{"compound": "orthorhombic CsVO(PO₄)", "space_group": "P2₁2₁2₁", "method": "HSE06", "calculated smallest valence-to-conduction band separation at the same k-point [eV]": 4.38}
{"compound": "cubic La₃Sc₅O₁₂", "space_group": "Ia3̄d", "method": "HSE06", "calculated smallest valence-to-conduction band separation at the same k-point [eV]": 5.22, "bandgap calculated with spin–orbit coupling (SOC) [eV]": 5.22}
{"compound": "alpha-bismuth tetratitanate", "measured": "optical gap 3.24 eV (monoclinic, powder, UV-Vis diffuse reflectance)", "method": "GW (G0W0 from r2SCAN)", "calculated smallest valence-to-conduction band separation at the same k-point [eV]": 4.16, "quasiparticle weight at the valence band maximum": 0.75, "spectral weight of the quasiparticle peak at the CBM": 0.74, "bandgap calculated with spin–orbit coupling (SOC) [eV]": 3.83, "calculated min. direct gap (incl. SOC) [eV]": 4.15}
{"compound": "tetragonal rubidium tetrabromopalladate(II)", "space_group": "P4/mmm", "method": "r2SCAN+rVV10", "calculated smallest valence-to-conduction band separation at the same k-point [eV]": 1.50}
{"compound": "Cs2AgCrI6", "space_group": "Fm-3m", "method": "HSE06", "calculated smallest valence-to-conduction band separation at the same k-point [eV]": 1.19, "bandgap calculated with spin–orbit coupling (SOC) [eV]": 0.99}
{"compound": "LaSCl", "space_group": "P4/nmm", "method": "HSE06", "calculated smallest valence-to-conduction band separation at the same k-point [eV]": 3.99, "bandgap calculated with spin–orbit coupling (SOC) [eV]": 3.74}
{"compound": "monoclinic K₂MgUTe₄", "space_group": "P2/m", "method": "HSE06", "calculated smallest valence-to-conduction band separation at the same k-point [eV]": 1.95}
{"compound": "LiNbO3", "space_group": "C2/m", "measured": "LiNbO3 (R3c): smallest direct gap 4.0 eV (single crystal, 298 K, direct transition), optical gap 3.81 eV (optical absorption)", "method": "HSE06", "calculated smallest valence-to-conduction band separation at the same k-point [eV]": 5.29, "bandgap calculated with spin–orbit coupling (SOC) [eV]": 5.16}
{"compound": "tetragonal AgFeBr₄", "space_group": "P4̄2c", "method": "r2SCAN+U+rVV10", "calculated smallest valence-to-conduction band separation at the same k-point [eV]": 1.79}
{"compound": "monoclinic NpS₄Cl₄", "space_group": "C2/m", "method": "HSE06", "calculated smallest valence-to-conduction band separation at the same k-point [eV]": 0.96}
{"compound": "orthorhombic Sr2Ge", "space_group": "Pnma", "method": "GW (G0W0 from r2SCAN)", "calculated smallest valence-to-conduction band separation at the same k-point [eV]": 0.95, "quasiparticle weight at the valence band maximum": 0.72, "spectral weight of the quasiparticle peak at the CBM": 0.74, "bandgap calculated with spin–orbit coupling (SOC) [eV]": 0.95, "calculated min. direct gap (incl. SOC) [eV]": 0.95}
{"compound": "orthorhombic ordered Cd₀.₅Zn₀.₅O", "space_group": "Pmn2₁", "method": "HSE06", "calculated smallest valence-to-conduction band separation at the same k-point [eV]": 1.47, "bandgap calculated with spin–orbit coupling (SOC) [eV]": 1.45}
{"compound": "monoclinic PaMoO₅", "space_group": "C2/c", "method": "HSE06", "calculated smallest valence-to-conduction band separation at the same k-point [eV]": 1.32}
{"compound": "tetragonal CsCeF₆", "space_group": "P4₂/m", "method": "r²SCAN", "calculated smallest valence-to-conduction band separation at the same k-point [eV]": 0.97}
{"compound": "orthorhombic Gd₂CrSbO₇", "space_group": "Imma", "method": "HSE06", "calculated smallest valence-to-conduction band separation at the same k-point [eV]": 3.90, "bandgap calculated with spin–orbit coupling (SOC) [eV]": 3.34}
{"compound": "rhombohedral RbKB₂Br₈", "space_group": "R3̄", "method": "HSE06", "calculated smallest valence-to-conduction band separation at the same k-point [eV]": 5.91, "bandgap calculated with spin–orbit coupling (SOC) [eV]": 5.78, "calculated min. direct gap (incl. SOC) [eV]": 5.78}
{"compound": "orthorhombic lead dichloride", "measured": "band gap 4.86 eV (probably a direct gap, at an unstated temperature, from optical spectra, on microcrystals embedded in NaCl), band gap 4.88 eV (orthorhombic, 298 K)", "method": "HSE06", "calculated smallest valence-to-conduction band separation at the same k-point [eV]": 4.13, "bandgap calculated with spin–orbit coupling (SOC) [eV]": 3.35, "calculated min. direct gap (incl. SOC) [eV]": 3.51}
{"compound": "orthorhombic lead manganese tungstate", "space_group": "Pnma", "method": "HSE06", "calculated smallest valence-to-conduction band separation at the same k-point [eV]": 3.12, "bandgap calculated with spin–orbit coupling (SOC) [eV]": 2.98}
{"compound": "orthorhombic LiAgMgBr₄", "space_group": "Imma", "method": "HSE06", "calculated smallest valence-to-conduction band separation at the same k-point [eV]": 4.13, "bandgap calculated with spin–orbit coupling (SOC) [eV]": 4.07}
{"compound": "fergusonite lanthanum orthoniobate", "space_group": "C2/c", "measured": "band gap 4.35 eV (monoclinic fergusonite, powder, UV-vis diffuse reflectance)", "method": "HSE06", "calculated smallest valence-to-conduction band separation at the same k-point [eV]": 5.43, "bandgap calculated with spin–orbit coupling (SOC) [eV]": 5.37}
{"compound": "hexagonal TlCu(CO₃)(OH)", "space_group": "P6₃/m", "method": "HSE06", "calculated smallest valence-to-conduction band separation at the same k-point [eV]": 4.29, "bandgap calculated with spin–orbit coupling (SOC) [eV]": 3.89}
{"compound": "monoclinic magnesium ferrite", "space_group": "C2/m", "method": "HSE06", "calculated smallest valence-to-conduction band separation at the same k-point [eV]": 3.61}
{"compound": "orthorhombic Bi₃O₄Br", "space_group": "Pnna", "method": "r²SCAN", "calculated smallest valence-to-conduction band separation at the same k-point [eV]": 3.06, "bandgap calculated with spin–orbit coupling (SOC) [eV]": 2.73}
{"compound": "monoclinic Cs₃La₂DySe₆", "space_group": "C2/m", "method": "r2SCAN+rVV10", "remark": "4f levels left out", "calculated smallest valence-to-conduction band separation at the same k-point [eV]": 2.58}
{"compound": "tetragonal Li₄MnCl₆F", "space_group": "I4̄m2", "method": "r2SCAN+U", "calculated smallest valence-to-conduction band separation at the same k-point [eV]": 0.47}
{"compound": "KMn(PO4)2", "space_group": "P-1", "method": "HSE06", "calculated smallest valence-to-conduction band separation at the same k-point [eV]": 1.09}
{"compound": "C6H12CaN4O9S2", "space_group": "P-1", "method": "HSE06", "calculated smallest valence-to-conduction band separation at the same k-point [eV]": 5.94, "bandgap calculated with spin–orbit coupling (SOC) [eV]": 5.94}
{"compound": "rhombohedral Na₃PuBr₆", "space_group": "R3", "method": "HSE06", "calculated smallest valence-to-conduction band separation at the same k-point [eV]": 3.53}
{"compound": "tetragonal CaCu₂SiSe₄", "space_group": "I4̄2m", "method": "HSE06", "calculated smallest valence-to-conduction band separation at the same k-point [eV]": 2.48, "bandgap calculated with spin–orbit coupling (SOC) [eV]": 2.32}
{"compound": "monoclinic CaV₄O₈", "space_group": "C2/m", "method": "HSE06", "calculated smallest valence-to-conduction band separation at the same k-point [eV]": 0.74}
{"compound": "cubic potassium fluorohafnate", "space_group": "Fm3̄m", "method": "HSE06", "calculated smallest valence-to-conduction band separation at the same k-point [eV]": 9.32, "bandgap calculated with spin–orbit coupling (SOC) [eV]": 9.31, "calculated min. direct gap (incl. SOC) [eV]": 9.31}
{"compound": "triclinic Tc₂Br₈F", "space_group": "P1̄", "method": "HSE06", "calculated smallest valence-to-conduction band separation at the same k-point [eV]": 0.13}